Crystal; Space group; Case; Functional; Remark; Result; experiment
orthorhombic CaPbHf2O6; Amm2; -; DFT-PBEsol; -; volume 13.4 Å³ per atom; -
orthorhombic KTlAl2F8; Cmmm; +2% biaxial (001) strain at constant perpendicular cell length; HSE06@PBE; -; calculated smallest direct gap 7.266 eV; -
SnO2; P6222; -; DFT-r2SCAN; -; volume 22.7 Å³ per atom; SnO2 (P42/mnm): volume = 11.92 Å³/atom (diffraction)
tetragonal Sr3HfMn2O9; P4mm; -2.25% biaxial (001) strain at constant perpendicular cell length; r2SCAN+rVV10; -; net moment 0.00 μB per atom; -
ordered Hf0.5Zr0.5PBr; -; two-dimensional structure, fixed HfZrP2Cl2 cell; DFT-PBE; doubtful; mean electron mass 5.99 electron masses; -
tetragonal Ba3CaP2O; P4/mmm; -; PET-OMat-S (machine-learned potential); -; volume 34.8 Å³ per atom; -
wurtzite CdSe; P63mc; ε_[0001] = +1.5%, uniaxial; optB88-vdW; without LO-TO splitting; top optical phonon 179 cm⁻¹; -
In2Ga2SSe3; R3m; -; PET-OMAD-S+D3(BJ) (machine-learned potential); without LO-TO splitting; top optical phonon 300 cm⁻¹; -